MACE-MPA-0 (machine-learned potential) predicts that WC-type ZrS (P-6m2) has a mean atomic volume of 17.7 Å^3/atom. As measured, ZrS (P4/nmm) has a volume of 19.88 Å³/atom (diffraction).
PBE+D3(BJ) predicts that HfZrSe3Te (Pm) has a mean atomic volume of 25.5 Å^3/atom.
MACE-MPA-0+D3(BJ) (machine-learned potential) gives Y2O3 (#167) a mean atomic volume of 14.7 Å^3/atom. In the lab, Y2O3 (Ia-3) shows a volume of 14.89 Å³/atom (diffraction).
SevenNet-l3i5 (machine-learned potential) gives TaAg3 (#221) a mean atomic volume of 17.9 Å^3/atom.
r²SCAN gives BaGa3Sn2 (#164) a mean atomic volume of 26.2 Å^3/atom.
EAM (force field) gives FeNiAl2 (#225) a mean atomic volume of 13.3 Å^3/atom.
MACE-MPA-0 (machine-learned potential) predicts that Bi2Sb2Te5Se (#8) has a mean atomic volume of 34.5 Å^3/atom.
GGA-PBEsol gives TaSi3C2Ge2 (P3m1) a mean atomic volume of 15.5 Å^3/atom.
GGA-PBEsol gives Ge2Bi2Te5 (#8) a mean atomic volume of 31.2 Å^3/atom.
Stillinger-Weber (force field) gives Cd8Zn4SeS7Te4 (P1) a mean atomic volume of 26.1 Å^3/atom.
GGA-PBEsol predicts that scheelite-type PbWO4 (I41/a) has a mean atomic volume of 14.8 Å^3/atom. In the lab, it shows a volume of 15.04 Å³/atom (290 K, diffraction).
GGA-PBE predicts that ordered PbS0.5Se0.5 (#166) has a mean atomic volume of 28.4 Å^3/atom.